Computed values

TaPd2 (No. 71) was studied in LAK (remark: doubtful: it includes the strain energy of another functional's geometry), where its formation energy equals -0.3 eV per atom.

TiGeO4 (No. 141) (constrained to the ZrGeO4 lattice) was studied in r²SCAN, where its hole mass (harmonic mean over directions) equals 2.498 m_e.

Within PET-MAD-S 1.6 (machine-learned potential), In8Sb2AsP3 (No. 6) is found to have a volume of 24 Å³ per atom.

Within r²SCAN, B5AlN4P2 (R3) (+1% biaxial strain in the (0001) plane, other dimensions held) is found to have an electron effective mass of 0.71 electron masses.

KLiNb2Se6 (No. 146) was studied in DD-r2SCANH, where its theoretical smallest direct gap equals 1.466 eV.

HfMnGa (I4mm) was studied in MACE-MPA-0 (machine-learned potential) (remark: doubtful: it relaxed to a cell whose proportions differ from the given one's by over 8%; without LO-TO splitting), where its highest zone-center phonon equals 167 cm⁻¹.

Within HSE06, Sr4As2ClBr (No. 2) (P-1 configuration) is found to have an energy relative to the P2/m order of -0.263 meV/atom.

Cd4SnSe2Te3 (No. 160) (constrained to the Pb4SnSe2Te3 lattice) was studied in r²SCAN, where its mean distance to the nearest neighbour equals 2.801 Å and its mean distance from the Cd site to its 6 nearest neighbours equals 3.237 Å.

Within PBEsol+DMFT, Li2MgNi3H9 (P-3m1) (+3% biaxial strain in the (0001) plane) is found to have a largest lasting moment of a d shell in the paramagnet of 0.045 μB, a largest instantaneous moment of a d shell of 0.940 μB and a mass enhancement of the quasiparticles of 1.177.

Within PBEsol, Nb2O5 (No. 12) (under +2.25% shear between [100] and [010]) is found to have a hole mass (harmonic mean over directions) of 1.169 m_e, an energy relative to the unstrained cell of 0.981 meV/atom and a shear stress of 0.797 GPa.

Ca3SiO (Pnma) (+0.5% biaxial strain in the (010) plane) was studied in N12 (remark: doubtful), where its energy relative to the unstrained cell equals 0.263 meV/atom and its mean in-plane stress, positive in tension equals 0.762 GPa.

Cs2MnCl4 (No. 139) was studied in HSE06 (remark: not the ground state), where its bulk modulus equals 18 GPa.

Within r2SCAN0, Rb2SiH6 (Fm-3m) (-1% biaxial strain in the (111) plane) is found to have a theoretical smallest direct gap of 4.614 eV, an energy relative to the unstrained cell of 0.457 meV/atom and a mean in-plane stress, positive in tension of -0.410 GPa.

Within r²SCAN, HfIr (No. 123) (constrained to the NbIr lattice) is found to have an elastic constant C13 of 250.0 GPa, an elastic constant C33 of 437.3 GPa, an elastic constant C44 of 67.48 GPa, a Poisson's ratio (Hill average) of 0.393, a longitudinal speed of sound in a polycrystal of 4.542 km/s and a transverse speed of sound in a polycrystal of 1.907 km/s.

MgTaPd6 (No. 123) was studied in BLYP, where its density of states within about 0.2 eV of the Fermi level equals 0.442 states/eV per atom.

Fe5RhPt2 (No. 139) (biaxial ε_∥ = -1%, (001) plane) was studied in PBEsol, where its density of states within about 0.2 eV of the Fermi level equals 1.128 states/eV per atom, its spin polarisation near the Fermi level equals -15.75 %, its largest spin moment on one atom equals 2.686 μB, its magnetocrystalline anisotropy (positive for an easy axis) equals 1.048 meV/atom, its magnetocrystalline anisotropy per volume (positive for an easy axis) equals 13.36 MJ/m³ and its orbital moment of the most magnetic element equals 0.077 μB.

HgAsP (No. 5) was studied in LDA (remark: doubtful: it includes the strain energy of another functional's geometry), where its formation energy equals 0.1 eV per atom.

TaSi3C4 (No. 38) (pressurized to 6 GPa) was studied in GFN1-xTB (tight binding), where its volume equals 12 Å³ per atom.

Within PBEsol, W2Fe3As (No. 194) is found to have a density of states within about 0.4 eV of the Fermi level of 1.181 states/eV per atom, a spin polarisation near the Fermi level of -35.07 %, a largest spin moment on one atom of 1.112 μB, a magnetocrystalline anisotropy (positive for an easy axis) of -0.536 meV/atom, a magnetocrystalline anisotropy per volume (positive for an easy axis) of -6.980 MJ/m³ and an orbital moment of the most magnetic element of 0.069 μB.

Within HSE06, La4Al3In (No. 12) is found to have a density of states within about 0.2 eV of the Fermi level of 0.403 states/eV per atom, a shear modulus (Hill average) of 35.63 GPa, a Young's modulus (Hill average) of 87.79 GPa, a Poisson's ratio (Hill average) of 0.232, a longitudinal speed of sound in a polycrystal of 4.247 km/s and a transverse speed of sound in a polycrystal of 2.508 km/s.

Within optB88-vdW, ReIr3 (No. 194) is found to have a theoretical band gap of 0.0 eV.

Within rVV10, ZrSHCl (No. 160) is found to have a volume of 17 Å³ per atom.

Hf3V2In3 (No. 71) was studied in MACE-MPA-0 (machine-learned potential) (remark: without LO-TO splitting), where its highest zone-center phonon equals 201 cm⁻¹.

Within HSE06, MoPt2Se4STe (No. 8) (remark: doubtful: it includes the strain energy of another functional's geometry) is found to have a formation energy of -0.3 eV per atom.

WSnTe4 (Cm) was studied in HSE06, where its density of states within about 0.2 eV of the Fermi level equals 0.372 states/eV per atom.

Measurements on Mo3S4 (R-3) at ambient pressure find a volume of 18.99 Å³/atom (diffraction). Within r²SCAN, Chevrel-phase Mo3S4 (pressurized to 6 GPa) is found to have a volume of 18 Å³ per atom.

NpNi2 (No. 166) was studied in PBEsol+SOC, where its density of states within about 0.4 eV of the Fermi level equals 1.912 states/eV per atom, its largest spin moment on one atom equals 2.830 μB and its largest orbital moment on one atom, in size equals 2.019 μB.

C3I3N3 (No. 167) (pressurized to 4.5 GPa) was studied in r2SCAN+rVV10, where its volume equals 18 Å³ per atom.

When Mg2C3 (Pnnm) is measured, the formation enthalpy is 79.5 kJ/mol (298 K). Within r²SCAN, alpha-Mg2C3 is found to have a formation energy of 0.0 eV per atom.

Within PBEsol, LaCu4Sn2 (No. 140) (constrained to the SrCu4Sn2 lattice) is found to have a density of states within about 0.4 eV of the Fermi level of 0.299 states/eV per atom.

Ni6Ag2SnPb11 (No. 6) was studied in r2SCAN+rVV10, where its formation energy equals 0.1 eV per atom.

Sc2TiO (No. 194) (constrained to the Sc2ZrO lattice) was studied in r²SCAN, where its mean distance to the nearest neighbour equals 2.521 Å and its mean distance from the Ti site to its 12 nearest neighbours equals 3.180 Å.